Q: What does HSE give for B2Ga2InSb5 (R3m) (at 1.5 GPa)?
A: The volume is 24.8 A^3/atom.

Task: estimate the r²SCAN+D3(BJ)-ATM result for HgZnCdSe3 (Cc) (-2% uniaxial strain along [010]).
Answer: volume 26.3 A^3/atom

Task: estimate the HSE result for BeNb3Ta2 (R-3m).
Answer: volume 16.8 A^3/atom

Task: estimate the HSE result for La2NiGa (P4/mmm).
Answer: volume 24.6 A^3/atom

Q: What does HSE give for AsBi3Ga4 (I-42m)?
A: The volume is 29.5 A^3/atom.

Task: estimate the GGA-PBEsol result for AlAuV (Cmcm).
Answer: volume 15.1 A^3/atom

Task: estimate the SevenNet-0+D3(BJ) (machine-learned potential) result for Ge2O7ScY (C2).
Answer: volume 13.3 A^3/atom

Q: What does r²SCAN give for GaSSe2TeYZn (P1) (remark: doubtful: it relaxed to a cell whose proportions differ from the given one's by over 8%)?
A: The volume is 27.8 A^3/atom.

Q: What does MACE-MPA-0 (machine-learned potential) give for CuHfPdPt (I-4m2) (+0.8% biaxial strain in the (001) plane)?
A: The volume is 15.8 A^3/atom.

Task: estimate the HSE result for La3FeSn (P4mm).
Answer: volume 28.9 A^3/atom

Task: estimate the DFT-LDA result for AuCuGa2Te4 (I-42m).
Answer: volume 28.1 A^3/atom

Task: estimate the HSE result for MnFe2Si (Fm-3m) (-1.6% biaxial strain in the (110) plane) (remark: doubtful).
Answer: volume 12.6 A^3/atom
In the lab, unstrained MnFe2Si (Fm-3m) shows a volume of 10.92 Å³/atom (diffraction).